Computed values

formula & space group & system & method & remark & result & observed \\
\hline
NaS & P6$_3$/mmc, No. 194 & - & WC & - & calculated electronic band gap 0.0 eV & - \\
W$_2$SiC & P4/mmm, No. 123 & - & DFT (PBE) & without LO-TO splitting & maximum zone-center phonon frequency (no LO-TO splitting) 486 cm^-1 & - \\
In4Ga4SSe7 & P3m1 & - & DFT (r2SCAN) & doubtful: it includes the strain energy of another functional's geometry & formation energy -0.7 eV atom⁻¹ & - \\
MgZnSiO$_4$ & I2$_1$2$_1$2$_1$, No. 24 & uniaxially strained by +1.5% along [010] & HSE06@PBE & - & calculated electronic band gap 5.3 eV & - \\
PbZnSe2 & - & sheet, +1.5% biaxial strain in its plane & DFT (LDA) & without LO-TO splitting & maximum zone-center phonon frequency (no LO-TO splitting) 253 cm^-1 & - \\
Mo2S2SeTe & P3m1 & +2% uniaxial strain along [11-20] & PBE+D3(BJ) & - & atomic volume 20 A^3/atom & - \\
SnWO5 & Pm & +2.25% biaxial strain in the (010) plane & DFT (r2SCAN) & - & longest W–X distance (X = first-shell neighbor) 2.090 Å; strain perpendicular to the (010) plane -0.641 % & - \\
IrCoSi2 & P21 & +1.2% uniaxial strain along [001] & DFT (PBE) & - & atomic volume 12 A^3/atom & - \\
Sm2Mn10Ir & I4/mmm & - & DFT (PBE) & - & lattice parameter a 4.086 Å; cell length c 25.02 Å & - \\
InGaO$_3$ & Cm, No. 8 & uniaxially strained by +2% along [010] & DFT (PBEsol) & - & longest Ga–X distance (X = first-shell neighbor) 2.106 Å; mean strain normal to the load axis -0.526 % & - \\
Al & Fm$\bar{3}$m, No. 225 & at 4.5 GPa & r2SCAN+D4 & - & atomic volume 15 A^3/atom & Al (Fm-3m) at ambient pressure: volume = 16.60 Å³/atom (diffraction) \\
cubic perovskite CsMnF$_3$ & - & - & DFT (LDA) & not the ground state; doubtful: it includes the strain energy of another functional's geometry & formation energy -2.7 eV atom⁻¹ & - \\
GaVTe$_4$ & P2/m, No. 10 & uniaxially strained by -0.5% along [001] & PBE+D3(BJ) & - & lattice parameter a 6.333 Å; b-axis length 3.366 Å; cell length c 7.235 Å; volumetric mass density 6.835 g/cc; average nearest-neighbor distance ⟨d$_{NN}$⟩ 2.714 Å; smallest first-neighbour distance of vanadium 2.675 Å & - \\
PtTe$_2$ & - & atomically thin sheet, uniaxial ε = +0.75% along the shortest lattice translation & PET-MAD-S 1.6 (machine-learned potential) & - & strain energy 0.407 meV per atom; σ$_{2D}$ (uniaxial, tensile positive) 0.369 N/m & - \\
Al$_5$As$_4$Sb & Cm, No. 8 & - & revTPSS & - & calculated electronic band gap 1.1 eV & - \\
c-BP & - & +3% isotropic strain within the (001) plane & GFN1-xTB (tight binding) & - & strain energy 21.56 meV per atom; mean biaxial stress (tension positive) 9.233 GPa & - \\
Ga$_3$AlSb$_4$ & R3m, No. 160 & - & DFT (PBE) & - & atomic volume 30 A^3/atom & - \\
α-quartz-type CO$_2$ & - & - & PET-OMat-S (machine-learned potential) & without LO-TO splitting & maximum zone-center phonon frequency (no LO-TO splitting) 1153 cm^-1 & CO2 (alpha-CO2 (cubic), Pa-3): highest zone-centre phonon = 2344 cm⁻¹ (film, 65 K, infrared transmission spectroscopy) \\
MoVTi$_2$Se$_8$ & P2/m, No. 10 & in the MoVSn$_2$Se$_8$ lattice & DFT (PBE) & - & magnetization M 0.3 μB/atom & - \\
rhombohedral double perovskite Ba$_2$BiTaO$_6$ & - & +2% isotropic strain within the (0001) plane & DFT (PBE) & - & calculated min. direct gap 2.497 eV & Ba2BiTaO6 (R-3): band gap = 3.2 eV (film, 40 nm, optical absorption) \\
Mn6RuPtC2 & P4/mmm & - & DFT (PBEsol) & doubtful & N(E) within ~0.2 eV of E$_F$ 0.692 states/eV per atom; spin polarization ratio near the Fermi energy 5.55 %; largest on-site spin moment 3.006 Bohr magnetons & - \\
BaSrTi2O6 & P4/mmm & - & DFT (PBEsol) & - & atomic volume 12 A^3/atom & - \\
2H-GaSb & - & uniaxially strained by -1.5% along [11$\bar{2}$0] & SevenNet-0 (machine-learned potential) & - & atomic volume 30 A^3/atom & - \\
Si2CGe & Cm & -2% biaxial strain in the (001) plane & CHGNet 0.3.0 (machine-learned potential) & doubtful: it relaxed to a cell whose proportions differ from the given one's by over 8% & atomic volume 15 A^3/atom & - \\
Li$_2$ZnSnS$_4$ & I$\bar{4}$2m, No. 121 & uniaxially strained by +0.75% along [100] & DFT (r2SCAN) & - & calculated electronic band gap 2.3 eV & unstrained Li2ZnSnS4 (phase not stated): band gap = 2.87 eV \\
Zr3Mo2WN6 & P3m1 & - & DFT (PBEsol) & - & N(E) within ~0.4 eV of E$_F$ 0.386 states/eV per atom & - \\
SnGe2SiO8 & Pmmm & +1.5% biaxial strain in the (001) plane, other dimensions held & MACE-MPA-0 (machine-learned potential) & - & strain energy 8.673 meV per atom; mean biaxial stress (tension positive) 8.914 GPa & - \\
NiAu$_2$AgSn$_4$ & P2/m, No. 10 & - & DFT (PBE) & - & calculated electronic band gap 0.0 eV & - \\
AlInN$_2$ & R$\bar{3}$m, No. 166 & - & hybrid DFT (HSE06) & - & calculated electronic band gap 3.1 eV & Al0.5In0.5N (alloy, wurtzite, P63mc): optical gap = 2.56 eV (film, sputtered on sapphire, degenerate n-type 10^20-10^21 cm-3, Burstein-Moss shifted) \\
α-Li$_2$O & - & - & DFT (PBEsol) & - & calculated min. direct gap 5.122 eV & - \\
Sr$_2$ZrRuO$_6$ & I4/m, No. 87 & uniaxially strained by +2.4% along [001], zero transverse strain & DFT (PBE) & - & N(E) within ~0.2 eV of E$_F$ 0.266 states/eV per atom; spin polarization ratio near the Fermi energy -97.97 %; largest on-site spin moment 1.340 Bohr magnetons & - \\
HfTi$_3$O$_8$ & Cmmm, No. 65 & uniaxially strained by +2% along [100] & PET-OMAD-S (machine-learned potential) & - & atomic volume 11 A^3/atom & - \\